Simulation summary

We ran r2SCAN+rVV10 on the (0001) rosiaite-type strontium metaantimonate surface (remark: may be polar) and found that its specific surface energy is 2.32 J/m². When BeSi3As2 (P-4m2, no. 115) is calculated with r2SCAN meta-GGA, the ΔHf is -0.18 eV atom⁻¹. We ran r2SCAN+rVV10 on Rb2WS4 (rubidium tetrathiotungstate) (C2/m, no. 12) and found that its mass density is 3.80 g/cm³, its E_compound − E_competing phases is 26 meV per atom and its E_coh per atom is 4.34 eV atom⁻¹. We ran the spin-polarised Bethe-Salpeter equation (on G0W0's levels from HSE06) on Mg3VS4 (Cmmm, no. 65) and found that its lowest ligand-field (d→d) transition energy in the Bethe-Salpeter approach is 1.30 eV. We ran r2SCAN meta-GGA on PbPa2O6 (I4/mmm, no. 139) and found that its bulk modulus is 180 GPa. When Ag3CrF6 (R-3c, no. 167) is calculated with HSE06 hybrid DFT, the theoretical VBM–CBM gap is 3.54 eV. When the (11-21) surface of Pt6AlSi2 (P-62m) is calculated with r2SCAN meta-GGA, the specific surface energy is 1.38 J/m². We ran r2SCAN+U on Ba4Mn3Po(PO4)8 (C2/m, no. 12) and found that its ΔHf is -2.58 eV atom⁻¹. We ran HSE06 hybrid DFT on Ba2InSbTe2 (Pnma, no. 62) and found that its theoretical VBM–CBM gap is 0.91 eV. When Fe9Te8 (P4mm) is calculated with r2SCAN meta-GGA, the ΔHf is -0.11 eV atom⁻¹. We ran r2SCAN+rVV10 on the (0001) surface of LiSrAs (P-6m2) and found that its specific surface energy is 0.88 J/m². When the (11-22) La3AgSnS7 surface (P63, no. 173) is calculated with r2SCAN meta-GGA, the specific surface energy is 0.68 J/m². We ran r2SCAN meta-GGA on Ba2LaYPd4 (P2/c, no. 13) and found that its shear modulus is 16 GPa and its E-modulus is 41 GPa. When MgMoN2 (P-6m2, no. 187) is calculated with r2SCANh, the volume per atom is 9.7 Å³/atom. In experiments on MgMoN2 (P63/mmc), the volume is 9.68 Å³/atom (298 K, diffraction). When P on S's site in C6H8O2N2S (P-1) is calculated with r2SCAN+rVV10, against HSE06's band edges, the trap depth of the deepest defect level, relative to the nearest band edge is 1.63 eV, the position of the defect's donor level below E_CBM is 1.63 eV, the energy of the defect's acceptor level (E_VBM = 0) is 3.31 eV, the classical barrier for nonradiative carrier capture is 7.53 eV and the peak position of the acceptor luminescence band is 3.01 eV. When Nb12N13 (I-4m2, no. 119) is calculated with r2SCAN meta-GGA, the bulk modulus is 328 GPa. When TiAl3-type HfGa3 is calculated with r2SCAN meta-GGA, the bulk modulus is 114 GPa. When Na3NiAg2Sn3 (P-62m) is calculated with r2SCAN meta-GGA, the mass density is 5.94 g/cm³, the E_compound − E_competing phases is 64 meV per atom, the E_coh per atom is 2.72 eV atom⁻¹ and the total DOS at the Fermi energy is 0.22 per eV per atom. We ran r2SCAN meta-GGA on the silver interstitial in In2(CN2)3 (P312, no. 149) (remark: may include the filling of a band) and found that its binding energy of a single interstitial Ag atom is -0.62 eV. When the (001) HfTi3GeSi7 surface (P-1, no. 2) is calculated with r2SCAN meta-GGA (remark: on (001), next to Hf and Si), the dissociative adsorption barrier of gas-phase N2 (r2SCAN) is 0.29 eV, the r²SCAN barrier height ΔE‡ for dissociating adsorbed N2 is 1.03 eV and the r2SCAN transition-state energy for N2 dissociation is 0.29 eV. When a neutral scandium vacancy in ScH2Br (P21/c, no. 14) (scandium chemical potential at its upper limit) is calculated with r2SCAN meta-GGA, the E_form is 4.80 eV. We ran r2SCAN+rVV10 on bixbyite-type bismuth trioxide and found that its magnetic moment is 0.00 μB/atom. When Ac2GaN3 (Cmc21) is calculated with r2SCAN+rVV10, the bulk modulus is 109 GPa. We ran r2SCAN meta-GGA on BaAuGe (P63/mmc) and found that its bulk modulus is 54 GPa.